vdW-DF2 run on ZrSnS3 (space group Pnma) finished: volume = 27 Å3/atom [experiment: volume = 23.63 Å³/atom (295 K, diffraction)]
r²SCAN+rVV10 run on Ni2TiSn (space group Fm-3m) finished: volume = 14 Å3/atom [experiment: volume = 14.11 Å³/atom (diffraction)]
r²SCAN+rVV10 run on spinel mercury chromium selenide finished: volume = 22 Å3/atom
rev-vdW-DF2 run on CaMg2 (space group P63/mmc) finished: volume = 28 Å3/atom [experiment: volume = 28.62 Å³/atom (diffraction)]
B3LYP run on Os2Si3 (space group Pbcn) finished: volume = 14 Å3/atom [experiment: volume = 13.74 Å³/atom (diffraction)]
HSE06+D3 run on cubic La2O3 (space group Ia-3) finished: volume = 18 Å3/atom [experiment: volume = 18.62 Å³/atom (diffraction)]
r²SCAN+rVV10 run on Heusler Pd2HfGa finished: volume = 16 Å3/atom
RPBE run on nickel(II) niobate (space group Pbcn) finished: volume = 12 Å3/atom [experiment: volume = 11.09 Å³/atom (diffraction)]
RPBE run on Bi3FeMo2O12 (space group C2/c) finished: volume = 15 Å3/atom
vdW-DF3-opt2 run on Ba2CuTeO6 (space group C2/m) finished: volume = 14 Å3/atom [experiment: Ba2CuTeO6 (I4/m): volume = 13.50 Å³/atom (diffraction)]
PBEsol run on thallium bismuth disulfide (space group R-3m) finished: volume = 26 Å3/atom [experiment: volume = 26.59 Å³/atom (295 K, diffraction)]
HSE06 run on SrAuSi3 (space group I4mm) finished: volume = 19 Å3/atom